Simulation summary

Calculations on FeCo2B (space group Pnma) (biaxial ε_∥ = -0.5%, (100) plane) with DFT (r2SCAN) yield a total magnetic moment per atom of 1.34 μ_B/atom. With DFT (PBEsol), we obtain for EuPd5 (space group P6/mmm) (under biaxial strain of +1% in the (0001) plane, other dimensions fixed) a nearest-neighbor distance averaged over all atoms of 2.741 Å, a distance from palladium to the closest atom in its first coordination shell of 2.670 Å and a d_max from Pd to its first coordination shell of 2.678 Å. Calculations on Ta2Ni3 (space group P4/nmm) (-0.5% biaxial strain in the (001) plane) with SevenNet-l3i5 (machine-learned potential) yield an E(ε) − E(0) of 0.394 meV per atom and a mean in-plane stress σ_∥ (positive = tensile) of -0.928 GPa. Calculations on SnBr2 (space group Pnma) (uniaxially strained by -1.5% along [001]) with rev-vdW-DF2 yield an E(ε) − E(0) of 0.270 meV per atom and an axial stress under uniaxial loading (tensile positive) of -0.182 GPa. Calculations on K2H4FeS2O10 (space group P-1) with DFT (PBEsol) yield a mean atomic volume of 11.7 A^3/atom. Calculations on MgCdHgTe3 (space group C222_1) with DFT (PBEsol) yield a directionally averaged hole effective mass (harmonic mean) of 0.161 m0, a polycrystalline shear modulus in the Voigt-Reuss-Hill approximation of 13.09 GPa, an E_VRH of 35.37 GPa, a VRH Poisson's ratio of 0.351 and a polycrystalline longitudinal elastic wave velocity v_l of 3.125 km/s. Calculations on Au2AgSn (space group P4/mmm) with DFT (LDA) yield a mean atomic volume of 18.2 A^3/atom. With hybrid DFT (HSE06), we obtain for SrEu3Mg4 (space group P4/mmm) a mean atomic volume of 35.7 A^3/atom. With vdW-DF-C09, we obtain for NbWMn4 (space group P-3m1) a calculated E_g of 0.00 eV. Calculations on HfSn4Se10 (space group P-3m1) (uniaxially strained by -4.5% along [1-100]) with HSE06+D3 yield a calculated E_g of 0.69 eV. With vdW-DF-cx, we obtain for MgCd2ZnTe4 (space group R3m) a calculated minimum direct energy gap of 0.948 eV. With hybrid DFT (HSE06), we obtain for Ti2W2CoPt3Si8 (space group C2/m) (at 16 GPa) a calculated E_g of 0.00 eV. Calculations on Nb2MnAu9 (space group P4/mmm) with optPBE-vdW yield a total magnetic moment per atom of 0.36 μ_B/atom. With HSE06+D3, we obtain for C11H7N (space group P21) a mean atomic volume of 10.3 A^3/atom. As measured, it has a volume of 10.20 Å³/atom (100 K, diffraction). With DFT (PBEsol), we obtain for LaSn (space group Pm-3m) a DOS within ~0.2 eV of E_F of 1.447 states/eV per atom and an average electron speed at the Fermi level of 3.761 10⁵ m/s. With SevenNet-l3i5+D3(BJ) (machine-learned potential), we obtain for Se2F (space group C2/m) a mean atomic volume of 18.8 A^3/atom. Calculations on Pt2VNiGe2 (space group P-4m2) with PBEsol+SOC yield a calculated E_g of 0.00 eV. Calculations on CaGe4O4 (space group I4_1/amd) with DFT (PBEsol) (remark: doubtful: two programs disagree under PBEsol) yield a DOS within ~0.4 eV of E_F of 0.359 states/eV per atom. With r2SCAN+SOC, we obtain for V4Pd (space group Fmmm) (remark: doubtful: it includes the strain energy of another functional's geometry) an E_form of -0.10 eV atom⁻¹. Calculations on Ta4InGa (space group C2/m) with TM (remark: doubtful: the average over energy may be far from the value at the Fermi level itself, and can even change the other way) yield a DOS within ~0.2 eV of E_F of 0.814 states/eV per atom. Calculations on Pd3Ni3Cd2 (space group Pmmm) with PBEsol+DMFT yield a highest long-lived on-site d-electron moment in the paramagnetic (PM) phase of 0.754 μ_B, a maximum short-time (τ = 0) d-shell moment of 1.026 μ_B and a quasiparticle mass enhancement of 5.473. Calculations on TiNbCo2Si4 (space group P-4m2) with DFT (PBEsol) (remark: doubtful: the average over energy may be far from the value at the Fermi level itself, and can even change the other way) yield a DOS within ~0.2 eV of E_F of 0.742 states/eV per atom. Calculations on 1T''-VTe2 with r2SCAN+D3(BJ) yield a distance from vanadium to the closest atom in its first coordination shell of 2.540 Å and a d_max from V to its first coordination shell of 2.784 Å. Calculations on La4In5Se13 (space group Pbam) (using the La4In5S13 cell parameters) with r2SCAN+D4 yield a DOS within ~0.4 eV of E_F of 0.149 states/eV per atom.